Calculated properties

r2SCAN+rVV10, with independent particles predicts that Ir6Ga2B (space group Fm-3m) has an extinction coefficient k of the film at 193 nm of 2.00, a film refractive index at 193 nm of 2.11 and a thickness giving an optical density (OD) of 3 at a wavelength of 193 nm of 52 nm.
r2SCAN predicts that ZnAl2SiAs4 (space group I-42m) has a mean atomic volume of 22 A^3/atom.
r2SCAN+rVV10 predicts that Hg3MoO4 (space group P2/c) (remark: without LO-TO splitting) has a top zone-centre optical mode of 898 1/cm.
r2SCAN+rVV10 gives ZnMoSeO6 (space group P21212) a ρ_calc of 5.07 g/cm³, an energy above the lowest-energy combination of other phases of 48 meV atom⁻¹ and an E_coh of 4.62 eV/atom.
PBEsol, on the structure from r2SCAN+U, of the electrons alone, at long wavelengths predicts that sodium manganese trifluoride (NaMnF3) (space group Pnma) has a n_PBEsol of 1.619 and an optical birefringence from the PBEsol functional of 0.015. In the lab, it shows a refractive index of 1.425 (powder, at 589 nm, grain immersion in white light).
PBEsol gives Sc3NbP4 (space group P63/mmc) a bulk modulus B_0 of 124 GPa.
the Boltzmann equation for a metal (r2SCAN, scaled by Ziman's formula, with PBEsol's spin-orbit correction) gives Mg2PtAg (space group Fm-3m) (spin-orbit: if heavy) a ρ_ph(77 K) from Ziman's formula (r2SCAN, with any SOC correction) of 1.07 μΩ·cm.
Boltzmann equation in r2SCAN predicts that B2CS (space group I-42d) has an average lattice thermal conductivity at 300 K from the Boltzmann transport equation with r2SCAN of 136.49 W/m-K, a minimum over directions of the lattice thermal conductivity κ_l at 300 K from r2SCAN Boltzmann transport of 131.39 W/m-K, a max/min LTC anisotropy at 300 K (DFT-r2SCAN + BTE) of 1.12, a mean fractional phonon linewidth at T = 300 K from r²SCAN Boltzmann transport calculations of 0.10 % and a relative coherence contribution to the lattice thermal conductivity at 300 K (BTE, r2SCAN) of 0.00 %.
r2SCAN gives a (001)-oriented surface of Bi4Sc2In6Ga4O21 (space group Cm) a surface energy of 0.6 J m⁻².
r2SCAN+rVV10 predicts that Mg(OH)Br (space group P63mc) has a ρ_calc of 3.62 g/cm³, an energy above the lowest-energy combination of other phases of 60 meV atom⁻¹ and an E_coh of 3.93 eV/atom.
HSE06 predicts that Sr3CuVN3 (space group P-3) has a calculated band-gap energy of 0.0 eV.
G0W0 with the Bethe-Salpeter equation (from r2SCAN) predicts that epsilon-molybdenum(VI) oxide has a lowest direct excitonic transition energy from G₀W₀ and the Bethe–Salpeter equation of 3.47 eV and a binding energy of the lowest-lying singlet exciton with one-shot GW energies of 0.87 eV.
r2SCAN+U predicts that Ba2MnO4 (space group I4/mmm) has a maximum atomic magnetic moment μ_max of 2.62 Bohr magnetons, a net magnetization of 0.00 T and an energetic preference for ferromagnetism over the lowest-lying alternative ordering of -27 meV per magnetic atom.
r2SCAN gives a (10-1)-oriented surface of Zn2I5Cl (space group P21/m) a surface energy of 0.1 J m⁻².
r2SCAN+U gives NiPdO2 (space group Pmmm) a ρ_calc of 7.36 g/cm³, an energy above the lowest-energy combination of other phases of 180 meV atom⁻¹ and a density of states at the Fermi level of 0.23 per eV per atom.
r2SCAN predicts that NbIr2B2 (space group Imm2) has a bulk modulus B_0 of 299 GPa.